Simulation summary

TlSH in Cmcm | r2SCANh | calculated electronic band gap: 1.6 eV
MgBeO2 in P3121 | DD-r2SCANH | calculated electronic band gap: 8.8 eV
Cs2PdBrF3 in Amm2 | r2SCAN+rVV10 | cell volume per atom: 25 Å³ per atom
DyZnGa2Ge3 in P1 | DFT (r2SCAN) (remark: 4f moments left out) | total magnetic moment per atom: 0.0 Bohr magnetons per atom
LuHfNbO6 in Pc | DFT-PBE | formation energy per atom: -3.2 eV per atom
BaAu2SiSe4 in I222 | r2SCAN+rVV10 | formation energy per atom: -0.8 eV per atom
Sc3Hf3NiGa2 in P-62m | DFT-PBE | cell volume per atom: 20 Å³ per atom
MgV2O4 in Ama2 | r2SCAN+U | maximum local magnetic moment: 1.46 μB | net magnetization: 0.00 T | energy advantage of parallel spin alignment over the best alternative arrangement: -111 meV per magnetic atom; vs expt.: MgV2O4 (tetragonally distorted spinel, I-4m2): ordered moment = 0.47 μB (for V, neutron diffraction)
TlZnVO4 in R3 | DFT (r2SCAN) | calculated lowest direct bandgap: 3.58 eV
KNaPdF6 in P4/nmm | DFT (r2SCAN) | cell volume per atom: 16 Å³ per atom
ScTa3S6 in P6322 | DFT (r2SCAN) | theoretical density: 6.91 g/cc | cohesive energy: 6.11 eV per atom
Bi2O3 in P-3m1 | DFT (r2SCAN) | cell volume per atom: 15 Å³ per atom; vs expt.: Bi2O3 (P-421c): volume = 16.88 Å³/atom (diffraction)